Calculated properties

ordered In0.5Al0.5N (R3m); r²SCAN; calculated smallest direct gap: 1.247 eV [lab value: In0.5Al0.5N (alloy, wurtzite, P63mc): optical gap 2.56 eV (film, sputtered on sapphire, degenerate n-type 10^20-10^21 cm-3, Burstein-Moss shifted)]
Rb3KSe2 (P-4m2); PBEsol; single-crystal elastic constant C13: 9.99 GPa; single-crystal elastic constant C33: 27.60 GPa; single-crystal elastic constant C44: 6.30 GPa; ν_VRH: 0.302; polycrystalline longitudinal sound velocity: 2.879 km/s; transverse acoustic velocity vT in polycrystalline form: 1.533 km/s
NaYRuH6 (F-43m), -1.6% (111) biaxial strain; vdW-DF-cx; cell volume per atom: 9.2 A^3/atom
Heusler ScPd2In (Fm-3m); PET-OMAD-S (machine-learned potential); lowest ω_opt(Γ) (< 0 if imaginary): 94.09 cm^-1
HfSn3SSe7 (P3m1), +1.2% biaxial strain in the (0001) plane; LDA; cell volume per atom: 24.1 A^3/atom
CoPt3 (C2/m), +3.6% (001) biaxial strain; HSE06; electronic DOS in a window of about ±0.2 eV centered on the Fermi energy: 0.440 states/eV per atom; spin polarization near the Fermi level: -33.81 %; largest on-site spin moment: 2.512 μB; E_strained − E_unstrained: 34.68 meV per atom; mean biaxial stress (tension positive): 9.741 GPa [lab value: unstrained CoPt3 (L1_2 ordered, Pm-3m): ordered moment 1.64 μB (for Co, bulk, chemically ordered, polarized neutron scattering)]
ordered Zr2Ge0.5Si0.5 (I422), -4.5% (100) biaxial strain; HSE06; electronic DOS in a window of about ±0.2 eV centered on the Fermi energy: 0.331 states/eV per atom; E_strained − E_unstrained: 74.34 meV per atom; mean biaxial stress (tension positive): -14.57 GPa
ZnTl2Se4 (I-4), lattice parameters set to ZnIn2Se4 values; r²SCAN; nearest-neighbor distance averaged over all atoms: 2.517 Å; mean distance between the thallium site and the 4 closest atoms: 2.671 Å
Mg2CdZnO4 (R-3m), under 10 GPa; r²SCAN; volumetric strain: -5.182 %
GdGa3O6 (R3); PBEsol+U; largest on-site spin moment: 6.850 μB
SrSnTe2 (R-3m); PBEsol; enthalpy of formation: -0.96 eV per atom
CrB-type NiB; BEEF-vdW; electronic DOS in a window of about ±0.2 eV centered on the Fermi energy: 0.308 states/eV per atom; avg. Fermi velocity vF: 4.340 10⁵ m/s
ZnAsS3 (C2/m); r2SCAN+D3(BJ) (remark: without LO-TO splitting); highest optical phonon frequency at Γ: 427 cm^-1
Pt3S (Cmcm); PBEsol; mass density: 16.14 g/cm^3; nearest-neighbor distance averaged over all atoms: 2.304 Å; lattice parameter along the a axis: 7.387 Å; unit cell dimension b: 5.175 Å; c: 6.644 Å; mean distance between the platinum site and the 2 closest atoms: 2.341 Å
ScSbMn2O6 (R3); HSE06 (remark: not the ground state); enthalpy of formation: -2.24 eV per atom
BaSiF6 (R-3m), uniaxial strain ε = +2% along [0001]; PBEsol; cell volume per atom: 13.1 A^3/atom [lab value: unstrained BaSiF6 (R-3m): volume 13.08 Å³/atom (diffraction)]